Calculated properties

InGa2BP4 (space group Amm2) by r²SCAN → elastic Debye temperature θ_D 439.5 K
Ge3Sn2Pb3 (space group Fmm2) by SevenNet-l3i5 (machine-learned potential) → elastic Debye temperature θ_D 96.30 K
Ti5RhCo4 (space group P4/mmm) by PBEsol → elastic Debye temperature θ_D 381.8 K
FeGe (space group Pm-3m) by r²SCAN → elastic Debye temperature θ_D 345.6 K [measured: FeGe (cubic B20, P213): Debye temperature 390 K (single crystal, calorimetric, low-temperature specific heat)]